CdGeO6SiZn (R3, #146)
functional: PBE+D3(BJ)
volume per atom: 10.4 Å^3/atom

Al2Ga6Te3Se3S2 (Pm)
functional: r2SCAN+D3(BJ)
volume per atom: 26.0 Å^3/atom

GaInSSe (Cm, #8)
functional: PET-OMAD-S+D3(BJ) (machine-learned potential)
volume per atom: 23.7 Å^3/atom

karrooite (magnesium dititanate) (Cmcm, #63)
functional: MACE-MPA-0 (machine-learned potential)
volume per atom: 11.7 Å^3/atom
expt.: volume 11.37 Å³/atom (diffraction)